Q: What does r²SCAN+D3(BJ) give for Ti2PtS3Se3 in P3m1 (remark: without LO-TO splitting)?
A: The highest Γ-point phonon frequency is 358 cm^-1.

Task: estimate the PBEsol result for Al2Te3Se2 in Cm.
Answer: static relative permittivity 23

Experiment gives Mg2Si (Fm-3m) a highest zone-centre phonon of 267 cm⁻¹ (at 300 K).
Q: What does SG4 give for antifluorite magnesium silicide (remark: without LO-TO splitting)?
A: The highest Γ-point phonon frequency is 287 cm^-1.

Q: What does LDA give for SrRhCoP2 in I-4m2?
A: The near-Fermi-level density of states (DOS, window half-width ≈ 0.2 eV) is 0.715 states/eV per atom.

Q: What does N12 give for Sc2SbAsSe6 in Pm?
A: The electron effective mass m* is 0.81 m_e.

Task: estimate the HSE06+D3(BJ) result for Sb4Se4BrCl3 in P3m1.
Answer: calculated bandgap energy 1.4 eV

Q: What does PBEsol give for Ge3As4 in P-43m?
A: The heat of formation is 0.0 eV atom⁻¹.

Task: estimate the HISS result for Co2Ga3 in P-3m1.
Answer: C33 362.4 GPa, C44 56.54 GPa, isotropic Poisson ratio (VRH) 0.315, longitudinal wave speed cL in a polycrystal 5.689 km/s, speed of sound (shear waves, polycrystal) 2.959 km/s and Debye characteristic temperature from elastic data 419.2 K

Q: What does LDA give for NbRuBi in F-43m?
A: The hole effective mass (harmonic mean over directions) is 0.642 m_e.

Q: What does optPBE-vdW give for YAgP in P-6m2?
A: The lowest q = 0 optical phonon frequency ν_opt (minus sign if imaginary) is 49.16 cm^-1.

Task: estimate the PBEsol result for calcium disulfide in I4/mcm.
Answer: lowest q = 0 optical phonon frequency ν_opt (minus sign if imaginary) 86.07 cm^-1, average high-frequency dielectric constant 6.574, direction-averaged lattice contribution to the thermal conductivity at 300 K 6.305 W/m·K, κL perpendicular to c at 300 K 6.903 W/m·K, c-axis lattice thermal conductivity at 300 K 5.110 W/m·K and lattice thermal conductivity (κxx + κyy + κzz)/3 at 300 K with one isotope per element 6.410 W/m·K

Q: What does HSE06 give for Ba4O3 in P-43m ((111) biaxial strain, ε = +3.6%) (remark: without LO-TO splitting)?
A: The highest Γ-point phonon frequency is 319 cm^-1.

Q: What does PBEsol give for Ga2AlBAs4 in I-42m?
A: The hole effective mass (harmonic mean over directions) is 0.161 m_e, the G_VRH is 52.52 GPa, the polycrystalline Young's modulus (Hill) is 130.1 GPa, the C11 is 135.7 GPa and the C12 is 57.62 GPa.

Q: What does optPBE-vdW give for MgZn2Se3 in I-4m2?
A: The heat of formation is -0.9 eV atom⁻¹.

Task: estimate the PBEsol result for chalcopyrite silver aluminium selenide (uniaxial strain ∥ [001]: +2%, transverse dimensions constant) (remark: without LO-TO splitting).
Answer: highest Γ-point phonon frequency 345 cm^-1

Task: estimate the HSE06 result for NbCrN in P4/nmm (+4.5% shear strain between [100] and [001]).
Answer: near-Fermi-level density of states (DOS, window half-width ≈ 0.2 eV) 0.302 states/eV per atom, strain energy 10.07 meV/atom and shear stress component 6.527 GPa

Task: estimate the HSE06 result for Al4P2AsSb in Pmm2.
Answer: calculated minimum direct band gap 1.332 eV

Task: estimate the PBEsol result for LaHfPt2Ge2 in P-3m1.
Answer: lowest q = 0 optical phonon frequency ν_opt (minus sign if imaginary) -36.63 cm^-1

Task: estimate the r²SCAN+D3(BJ) result for BaSeSO6 in R3.
Answer: V/N 22 Å³/atom

Task: estimate the HSE06 result for Al3BN2P2 in P-4m2 (at 12 GPa).
Answer: calculated bandgap energy 0.9 eV

Task: estimate the LDA result for rock-salt magnesium selenide (uniaxial strain ∥ [001]: +3.6%, transverse dimensions constant) (remark: without LO-TO splitting).
Answer: highest Γ-point phonon frequency 200 cm^-1

Task: estimate the HISS result for Ca2LaAlN in P4/mmm.
Answer: near-Fermi-level density of states (DOS, window half-width ≈ 0.2 eV) 0.607 states/eV per atom

Q: What does r²SCAN+SOC give for IrPtCu6 in P4/mmm?
A: The heat of formation is 0.0 eV atom⁻¹.

Task: estimate the r2SCAN result for Sr2Al3Ge in Pmm2.
Answer: electron-phonon coupling constant λ 0.319 and electronic mean free path ℓ at 300 K 7.625 nm